{"formula": "Pb2STe(0 1 0) slab", "sg": "C2/m, #12", "case": "4.4 Å film", "xc": "HSE06@PBE", "electron affinity χ [eV]": 3.08}
{"formula": "YScInN3(11-20) slab", "sg": "P3m1, #156", "case": "10.1 Å film", "xc": "revPBE", "remark": "doubtful: it includes the strain energy of another functional's geometry", "surface energy [J m-2]": 1.84}
{"formula": "Pd2Pt2TeSe3S4", "case": "nanosheet", "xc": "RPBE", "remark": "doubtful", "electron affinity χ [eV]": 3.74}
{"formula": "HfZrN2", "sg": "P4/mmm, #123", "xc": "DFT-PBE", "DOS within ~0.2 eV of E_F [states/eV per atom]": 0.311, "Fermi velocity averaged over the Fermi surface [10⁵ m/s]": 10.17}
{"formula": "TaVN", "sg": "P4/nmm", "case": "(100) surface, 6.1 Å film", "xc": "DFT-PBEsol", "DOS within ~0.2 eV of E_F [states/eV per atom]": 0.808, "spin polarization around the Fermi energy [%]": 7.11, "maximum local spin moment [Bohr magnetons]": 0.824}
{"formula": "α-Ta(0 0 1) slab", "case": "21.3 Å film", "xc": "EAM (force field)", "surface energy [J m-2]": 2.03, "experiment": "Ta (bcc, Im-3m): mean surface energy = 2.8 J/m²"}
{"formula": "3R-WS2", "xc": "PBE+D3(BJ)", "computed band gap [eV]": 0.90, "experiment": "optical gap = 2.07 eV (3R)"}
{"formula": "Fe3CoPdNi", "sg": "Amm2, #38", "case": "Pt dopant on a Pd site, 25% Pt", "xc": "DFT (LDA)", "DOS within ~0.4 eV of E_F [states/eV per atom]": 1.003, "spin polarization around the Fermi energy [%]": -46.63, "net spin magnetisation per cell [Bohr magnetons]": 42.03, "maximum local spin moment [Bohr magnetons]": 2.752}
{"formula": "PdSe2", "sg": "Pa-3", "case": "(100) surface, 9.3 Å film", "xc": "PET-OMat-S (machine-learned potential)", "surface energy [J m-2]": 0.20}
{"formula": "CrF3", "sg": "R-3c, #167", "case": "H dopant on a F site, 1 in 24", "xc": "DFT-PBE", "substitution energy E_sub [eV]": 4.14}
{"formula": "Sc4AlN5", "sg": "C2/m, #12", "case": "neutral vacancy on the Sc sublattice (site 1 of 2), 30-atom cell", "xc": "DFT-PBE", "remark": "doubtful", "net spin magnetisation per cell [Bohr magnetons]": 1.069}
{"formula": "InGaN2", "case": "(11-20)-oriented film, about 8 Å thick (on the ordered crystal's own axes), with Sb for the outermost In", "xc": "PBE0@PBE", "computed band gap [eV]": 2.95}
{"formula": "PdMg3", "sg": "Pm-3m", "case": "(111) surface, 4.8 Å film", "xc": "EAM (force field)", "surface energy [J m-2]": 0.56}
{"formula": "C40 NbSi2(0001) slab", "case": "10.9 Å film", "xc": "rSCAN", "WF [eV]": 4.12, "experiment": "NbSi2 (P6222): work function = 4.19 eV (298 K)"}
{"formula": "AlN", "sg": "F-43m", "case": "Zn substituting for Al, 3.7% Zn", "xc": "DFT-PBE", "net spin magnetisation per cell [Bohr magnetons]": 0.999, "maximum local spin moment [Bohr magnetons]": 0.113}
{"formula": "Si5C4Ge", "sg": "Cm, #8", "case": "neutral Ge-on-Si antisite defect (next to 3 C), 30-atom cell, from the pure elements", "xc": "SevenNet-0 (machine-learned potential)", "defect formation energy [eV]": 0.92}
{"formula": "MoCo2B4", "sg": "Immm", "xc": "PET-OMat-S (machine-learned potential)", "formation enthalpy [eV/atom]": -0.40}
{"formula": "GeSi3O8", "sg": "P-4, #81", "case": "neutral vacancy on the Si sublattice (site 1 of 2), 24-atom cell", "xc": "DFT-PBEsol", "mean outward relaxation of the nearest neighbours around the defect [Å]": -0.190, "maximum change in position of a host atom [Å]": 0.547}
{"formula": "CuAl3", "sg": "P4/mmm", "xc": "DFT-PBEsol", "V/N [Å3/atom]": 14.6}
{"formula": "BaZrAg2Sb4", "sg": "P4mm, #99", "case": "Sc dopant on a Zr site, 1 in 4", "xc": "DFT (LDA)", "cell parameter a [Å]": 4.257, "cell length c [Å]": 10.94, "⟨d_NN⟩ (dopant site, 12-fold coordination) [Å]": 3.175, "ΔV/V (per-atom volumes) [%]": 0.119}
{"formula": "polar corundum GaFeO3", "xc": "DFT-PBE", "remark": "not the ground state; doubtful: it includes the strain energy of another functional's geometry", "alloy formation enthalpy from the R-3c parent compounds Fe2O3 and Ga2O3 [meV atom⁻¹]": 11.28}
{"formula": "Si3C", "sg": "P3m1", "case": "(11-20) surface, 10.1 Å film", "xc": "DFT (LDA)", "remark": "doubtful: it includes the strain energy of another functional's geometry", "surface energy [J m-2]": 0.72}
{"formula": "InSbSe3", "sg": "R3m", "xc": "PET-MAD-S 1.6+D3(BJ) (machine-learned potential)", "arithmetic mean of the Voigt and Reuss shear moduli [GPa]": 14.14, "aggregate Young's modulus Y (VRH) [GPa]": 37.89, "elastic stiffness constant C11 [GPa]": 77.12, "elastic stiffness constant C12 [GPa]": 43.51, "elastic stiffness constant C13 [GPa]": 20.94, "elastic stiffness constant C33 [GPa]": 49.03}
{"formula": "Sn3Se2S4", "sg": "P-1, #2", "xc": "HSE06@PBE", "computed band gap [eV]": 1.85}
{"formula": "Ta2O5(0 1 0) slab", "sg": "Pmmn, #59", "case": "6.6 Å film", "xc": "DFT-PBEsol", "E_vac − E_VBM [eV]": 5.51}
{"formula": "cubic ZnTe", "xc": "PET-OMat-S+D3(BJ) (machine-learned potential)", "V/N [Å3/atom]": 28.2, "experiment": "volume = 28.22 Å³/atom (diffraction)"}
{"formula": "CoCuSbAs", "sg": "P3m1", "xc": "DFT-PBEsol", "formation enthalpy [eV/atom]": -0.11}
{"formula": "Li2Cu2SeTe", "sg": "P4mm, #99", "case": "Br dopant on a Te site, 1 in 4", "xc": "revTPSS", "remark": "doubtful: it includes the strain energy of another functional's geometry", "substitution energy E_sub [eV]": 0.45}
{"formula": "ZrTi2N3", "sg": "Immm, #71", "xc": "DFT-PBE", "formation enthalpy [eV/atom]": -1.70}
{"formula": "NbSe2", "sg": "P63/mmc", "case": "sheet, 3 layers", "xc": "vdW-DF-C09", "DOS within ~0.2 eV of E_F [states/eV per atom]": 0.914}
{"formula": "BiIn3O6", "sg": "R3, #146", "case": "neutral vacancy on the In sublattice (site 3 of 3), 30-atom cell, from the pure elements", "xc": "DFT-PBEsol", "defect formation energy [eV]": 5.18}
{"formula": "RuIrGe2(0 1 0) slab", "sg": "Pmn21, #31", "case": "5.9 Å film", "xc": "PET-MAD-S 1.6 (machine-learned potential)", "surface energy [J m-2]": 2.25}